Calculated properties

At the SevenNet-0 (machine-learned potential) level, AlPt3 [Pm-3m] (-0.8% equibiaxial strain in (110)) shows an energy relative to the unstrained structure of 1.388 meV atom⁻¹ and a direction-averaged in-plane stress σip (positive for tension) of -1.823 GPa.

At the OFR2 level, Zr4BN3 [Pm-3m] (pressurized to 4 GPa) shows a near-Fermi-level density of states (DOS, window half-width ≈ 0.2 eV) of 0.311 states/eV per atom.

At the DFT (r2SCAN) level, Pb3GeO [Pm-3m] shows an atomic volume of 24.7 Å^3/atom.

At the SevenNet-l3i5 (machine-learned potential) level, UWN4 [P4/mmm] (+0.5% biaxial strain in the (001) plane) shows an energy relative to the unstrained structure of 0.872 meV atom⁻¹ and a direction-averaged in-plane stress σip (positive for tension) of 2.560 GPa.

At the r²SCAN-L level, Ru2Pt2Ni5 [C2/m] shows a magnetization M of 0.31 Bohr magnetons per atom.

According to DFT (PBEsol), Cd3Ir2Sc3 [P-62m] has a near-Fermi-level density of states (DOS, window half-width ≈ 0.2 eV) of 0.677 states/eV per atom, a Voigt–Reuss–Hill shear modulus of 43.03 GPa, a Young's modulus (Voigt–Reuss–Hill average) of 114.1 GPa, a single-crystal elastic constant C11 of 171.0 GPa, a single-crystal elastic constant C12 of 92.62 GPa and a single-crystal elastic constant C13 of 74.53 GPa.

At the SevenNet-l3i5 (machine-learned potential) level, CdAlPTe [R3m] (remark: without LO-TO splitting) shows a top zone-centre optical mode of 354 cm⁻¹.

At the MS0 level, Al5Pt [P-3m1] (in the unit cell of NiAl5) shows a near-Fermi-level density of states (DOS, window half-width ≈ 0.2 eV) of 0.341 states/eV per atom.

At the PET-OMat-S+D3(BJ) (machine-learned potential) level, rhombohedral LaOF [R-3m] shows an atomic volume of 15.8 Å^3/atom. Experiment gives it a volume of 15.96 Å³/atom (diffraction).

According to DFT (PBEsol), AlGa3BSb5 [R3m] (+2% equibiaxial strain in (0001)) has a near-Fermi-level density of states (DOS, window half-width ≈ 0.2 eV) of 0.051 states/eV per atom, an energy relative to the unstrained structure of 7.806 meV atom⁻¹ and a direction-averaged in-plane stress σip (positive for tension) of 2.280 GPa.

According to DFT (r2SCAN), CaSn2Te3 [P-3m1] (+2% biaxial strain in the (0001) plane, other dimensions held) has a reciprocal of the direction-averaged inverse hole effective mass of 0.153 m0, an energy relative to the unstrained structure of 7.321 meV atom⁻¹ and a direction-averaged in-plane stress σip (positive for tension) of 1.746 GPa.

At the PBEsol+SOC level, NiPtCo5Fe7 [P4mm] shows a magnetization M of 2.10 Bohr magnetons per atom.

At the HSE06+D3(BJ) level, Pd4Te3SeI8 [Cm] (remark: doubtful: it includes the strain energy of another functional's geometry) shows a formation energy of -0.49 eV per atom.

At the r²SCANh level, In2Ga2PSb3 [P-4m2] shows an atomic volume of 29.2 Å^3/atom.

According to PET-OMAD-S (machine-learned potential), Zn3Sn3Se4Te2 [P3m1] has an atomic volume of 30.6 Å^3/atom.

At the sX-LDA level, SrHOCl [P63mc] shows a theoretical minimum direct band gap of 6.002 eV.

At the vdW-DF-C09 level, AuRbF6 [R-3] (remark: without LO-TO splitting) shows a top zone-centre optical mode of 597 cm⁻¹.

According to hybrid DFT (HSE06), MgTl2Br2Cl2 [I4/mmm] has a calculated density of 5.226 g/cm^3, a mean nearest-neighbour (NN) spacing of 2.808 angstrom, an a of 4.982 angstrom, a length of lattice vector c of 16.99 angstrom and an average distance from the Tl site to its 9 nearest neighbors of 3.487 angstrom.

At the BLYP level, SrB2PbO6 [R-3] shows an effective mass of electrons of 0.98 m0.

According to hybrid DFT (HSE06), Cs3GeSb3 [Cm] (in the unit cell of Cs3PbSb3) has a theoretical minimum direct band gap of 0.219 eV.

According to DFT (LDA), Zr3HfS8 [C2/m] (strained +5.4% in shear between [010] and [100]) has a theoretical minimum direct band gap of 0.856 eV.

At the GFN1-xTB (tight binding) level, Ti5VC6 [C2/m] (-0.75% equibiaxial strain in (100)) shows an energy relative to the unstrained structure of 1.464 meV atom⁻¹ and a direction-averaged in-plane stress σip (positive for tension) of -3.505 GPa.

At the DFT (r2SCAN) level, PdNb2Te4 [C2/m] shows a bulk elastic modulus of 73 GPa.

According to r²SCAN+D3(BJ), C5H3BrN2O2 [P1] (at 4 GPa) has an atomic volume of 9.9 Å^3/atom.

According to PET-OMat-S (machine-learned potential), Co2Mo3Nb4 [P-3m1] has a single-crystal elastic constant C44 of 64.81 GPa, a Hill-averaged Poisson ratio of 0.346, a polycrystalline longitudinal elastic wave velocity vl of 5.542 km s⁻¹, a transverse wave speed cT in a polycrystalline solid of 2.689 km s⁻¹ and an elastic Debye temperature θD of 358.3 K.

According to WC, Cr2MoCo5 [Cmmm] has a near-Fermi-level density of states (DOS, window half-width ≈ 0.2 eV) of 1.215 states/eV per atom.

At the DFT (LDA) level, NiCoCaGe2 [I-4m2] shows a magnetization M of 0.00 Bohr magnetons per atom.

According to DFT (r2SCAN), Rh3TiCa2 [R-3m] (+1.2% equibiaxial strain in (11-20)) has a near-Fermi-level density of states (DOS, window half-width ≈ 0.2 eV) of 0.767 states/eV per atom, an energy relative to the unstrained structure of 3.033 meV atom⁻¹ and a direction-averaged in-plane stress σip (positive for tension) of 2.326 GPa.

According to DFT (LDA), C22H10Cl4N2 [P-1] (remark: doubtful) has a reciprocal of the direction-averaged inverse hole effective mass of 3.673 m0.

At the GLLB-SC level, C10H14O4Pt [P-1] (pressurized to 1.5 GPa) shows a reciprocal of the direction-averaged inverse hole effective mass of 2.002 m0.

At the WC level, Bi2LaLi2K [P-3m1] shows a theoretical minimum direct band gap of 1.040 eV.

According to hybrid DFT (HSE06), Nb2Mo5 [C2/m] (-3% biaxial strain in the (001) plane) has a near-Fermi-level density of states (DOS, window half-width ≈ 0.2 eV) of 0.403 states/eV per atom, an energy relative to the unstrained structure of 46.61 meV atom⁻¹ and a direction-averaged in-plane stress σip (positive for tension) of -16.14 GPa.